First-principles data

| Crystal | Space group | Case | Method | Remark | Result | measured |
|---|---|---|---|---|---|---|
| rutile-type SiO2 | - | (100) slab, thickness t = 14.7 Å | LDA | - | computed lowest direct bandgap 4.514 eV | bulk SiO2 (P42/mnm): optical gap = 8.75 eV (single crystal, 290 K, optical absorption threshold) |
| Mg3Zn3Te2Se4 | Cm, No. 8 | - | PET-OMat-S+D3(BJ) (machine-learned potential) | - | bulk elastic modulus 50 GPa | - |
| LiCuIn2F8 | C2/m, No. 12 | - | HSE06 | doubtful: it includes the strain energy of another functional's geometry | CuInF4–LiInF4 mixing energy (C2/m endmembers as reference) 10.79 meV atom⁻¹ | - |
| VTaO4 | Cmmm, No. 65 | - | PBEsol | - | atomic volume 10.9 A^3/atom | - |
| Cu2TlS2 | I4/mmm, No. 139 | (101) slab, thickness t = 10.7 Å | PBEsol | - | mean distance to the closest neighbouring atom 2.436 Å; vertical distance between the film's topmost and bottommost nuclei 9.882 Å; min. internuclear distance 2.181 Å | - |
| NbWSi4 | C2/m, No. 12 | (100) slab, thickness t = 16.1 Å | PBE | - | γ_surf 2.07 J/m2 | - |
| gahnite (ZnAl2O4) | - | substitutional lithium on the zinc site, substituted fraction x = 1/4 | PBE | doubtful: it includes the strain energy of another functional's geometry | substitution energy E_sub 1.03 eV | - |
| FeAl2O4 | Fd-3m, No. 227 | substitutional bismuth on the iron site, substituted fraction x = 1/4 | vdW-DF-C09 | - | net spin magnetic moment per cell 3.466 μB; largest local spin magnetic moment μ_spin 3.286 μB | - |